## ScAl2N3 in #8, at the lattice parameters of GaAl2N3
B3LYP results
calculated E_gap: 5.47 eV

## SiC in #166
PBE0@PBE results
calculated E_gap: 1.76 eV
experimental value: SiC (α, P63mc): band gap 3.03 eV (0 K, indirect)

## ordered Zr0.5Ti0.5O2 in #11
HSE06 hybrid DFT results
calculated E_gap: 4.50 eV
experimental value: Zr0.5Ti0.5O2 (alloy, Pbcn): band gap 3.65 eV (diffuse reflectance at room temperature)

## ordered Ge1.5Si1.5N4 in #6
HSE03 results
calculated E_gap: 4.46 eV

## InGa2N3 in R3, +2.4% biaxial strain in the (0001) plane
WC results
calculated E_gap: 0.59 eV

## AlPO4 in #4
HSE06@PBE results
calculated E_gap: 7.25 eV
experimental value: AlPO4 (phase not stated): optical gap 8.1 eV

## rocksalt NaBr
GW (G0W0 from PBE) results
calculated E_gap: 6.83 eV
experimental value: band gap 7.1 eV

## NaCu3OS in #160
GGA-PBE results
calculated E_gap: 1.93 eV

## CrNbS4 in #65
r2SCAN meta-GGA results
calculated E_gap: 0.00 eV

## Pb2ZrTiO6 in #99
HSE06 hybrid DFT results
calculated E_gap: 3.68 eV

## KCuO in #123
r2SCAN meta-GGA results
calculated E_gap: 0.66 eV

## YNbO4 in #4, -2% biaxial strain parallel to (001)
HSE06@PBE results
calculated E_gap: 4.70 eV
experimental value: unstrained YNbO4 (C2/c): band gap 4.4 eV (transmittance)

## ZnIn2S4 in #5
HSE06@PBE results
calculated E_gap: 2.58 eV
experimental value: ZnIn2S4 (phase not stated): band gap 2.4 eV

## EuSiN2 in #156
GGA-PBEsol results
calculated E_gap: 0.00 eV

## ordered In0.75Ga0.25Se in #156, -0.5% biaxial strain parallel to (0001)
GLLB-SC results
calculated E_gap: 0.98 eV

## AlN, strained +3.6% in shear between [0001] and [1-100]
GW (G0W0 from LDA) results
calculated E_gap: 5.63 eV
experimental value: unstrained AlN (wurtzite, P63mc): band gap 6.28 eV (300 K)

## AlCu in #2, uniaxial strain ∥ [001]: +2%
r2SCAN meta-GGA results
calculated E_gap: 0.00 eV
experimental value: unstrained AlCu (body-centered orthorhombic): band gap 0 eV (metallic, no gap)

## Ag3CuI4 in #166
GGA-PBE results
calculated E_gap: 0.27 eV

## CsBiF4 in #166
DFT-LDA results
calculated E_gap: 4.56 eV

## AlGa2PAs2 in #44
HSE06@PBE results
calculated E_gap: 2.08 eV

## PdNi3Si4 in #6, +0.75% biaxial strain parallel to (001)
r2SCAN meta-GGA results
calculated E_gap: 0.00 eV

## CuZnPCl, atomically thin sheet, at the lattice parameters of MnZnPCl
GGA-PBEsol results
calculated E_gap: 0.00 eV

## PbO in #31, at the lattice parameters of SnO
HSE06@PBE results
calculated E_gap: 2.52 eV
experimental value: unstrained PbO (phase not stated): band gap 2.8 eV

## Y3TlZnP4 in #215, +0.8% biaxial strain parallel to (001)
HSE06@PBE results
calculated E_gap: 1.48 eV